compound, symmetry, case, measured, theory, remark, result
Sr2CaMoO6, P21/c, "K substituting for Sr, 1 in 8", "undoped Sr2CaMoO6 (P21/c): optical gap 2.7 eV (at room temperature, from the onset of optical absorption)", HSEsol, doubtful, computed widest gap near the Fermi level 2.089 eV
AuAs2F12, "P-1, #2", "O(F) (site 5 of 6), on 1 of 24 sublattice sites", -, HSE06+D3(BJ), doubtful: it includes the strain energy of another functional's geometry, substitution energy 1.63 eV